First-principles data

r2SCAN meta-GGA gives SrPd₂Al (space group #59) a volume of 22 Å³ per atom. r2SCAN meta-GGA predicts that DyCu₂Ga₂ (space group #129) has a volume of 17 Å³ per atom. r2SCAN meta-GGA predicts that Hf₃Ta₂Ge₃ (space group #193) has a volume of 18 Å³ per atom. When TbCoO3 (Pnma) is measured, the volume is 10.42 Å³/atom (diffraction). r2SCAN+rVV10 predicts that orthorhombic terbium cobaltite has a volume of 10 Å³ per atom. r2SCAN+D4 predicts that Ge₃Te₄ (space group #166) has a volume of 27 Å³ per atom. r2SCAN+rVV10 gives TiSiO4 (space group F-43m) a volume of 20 Å³ per atom. r2SCAN+rVV10 predicts that Sb₂Si₃O₉ (space group #176) has a volume of 13 Å³ per atom. r2SCAN meta-GGA gives Pt₂Bi₃ (space group #194) a volume of 25 Å³ per atom.